DFT results

* Au₂S₂IBr (P1): rVV10 highest Γ-point phonon frequency of the simulation cell 376.5 cm⁻¹, alloy formation enthalpy from the P1̄ parent compounds AuSBr and AuSI -2.680 meV atom⁻¹
* InGa6P7 (Imm2), +2.4% biaxial strain in the (001) plane: GFN1-xTB (tight binding) average volume per atom 23.3 Å³ per atom
* RhCo₂Al₄ (R3̄m): DFT-PBEsol C33 281.5 GPa, C44 79.91 GPa, ν_VRH 0.262, longitudinal sound speed in the polycrystalline material 6.913 km/s, shear sound speed (polycrystalline) 3.924 km/s, Debye temperature derived from elastic moduli 549.0 K
* Mo₃Rh₂Co (P6̄m2): MACE-MPA-0 (machine-learned potential) (remark: without LO-TO splitting) highest-frequency Γ mode without LO–TO splitting 198 cm⁻¹
* WNi3 (R-3m): MACE-MPA-0 (machine-learned potential) highest Γ-point phonon frequency of the simulation cell 229.9 cm⁻¹
* InTaO₄ (P2₁/c): DFT-PBEsol E_form -2.38 eV per atom
* BaPdAgSnGe (Imm2): MS-PBEl E_form -0.54 eV per atom
* BaMgIn₃ (I4̄m2), ε_biax = +1% in the (001) plane: vdW-DF-C09 calculated bandgap energy 0.00 eV
* Heusler TaCo₂Al, ε_biax = -0.75% in the (001) plane: r2SCAN+rVV10 DOS near E_F (about ±0.2 eV) 0.205 states/eV per atom, average band velocity magnitude at E_F 4.901 10⁵ m/s, spin polarization P close to the Fermi level 100 %, highest spin magnetic moment among all atomic sites 1.154 Bohr magnetons, energy relative to the unstrained structure 1.579 meV atom⁻¹, average of the two in-plane principal stresses (tension taken as positive) -2.634 GPa; vs experiment: unstrained TaCo2Al (Fm-3m): ordered moment = 0.75 μB (for Co)
* Ba₃SrCd₂S₆ (Cm): HISS calculated bandgap energy 3.52 eV
* VTe₂ (R3m): r2SCAN+D3(BJ) total magnetic moment per atom 0.34 μ_B/atom
* Heusler HfPd2Sn (Fm-3m), +1.6% biaxial strain in the (001) plane: SevenNet-l3i5 (machine-learned potential) (remark: without LO-TO splitting) highest-frequency Γ mode without LO–TO splitting 149 cm⁻¹